| compound | symmetry | case | measured | theory | calculated smallest direct gap [eV] |
|---|---|---|---|---|---|
| ordered Ga1.5Al0.5O3 | R3 | uniaxial [1-100] strain of +1.2% | Ga1.5Al0.5O3 (alloy, monoclinic beta, C2/m): band gap = 5.15 eV (film, XPS energy loss onset) | optB88-vdW | 3.434 |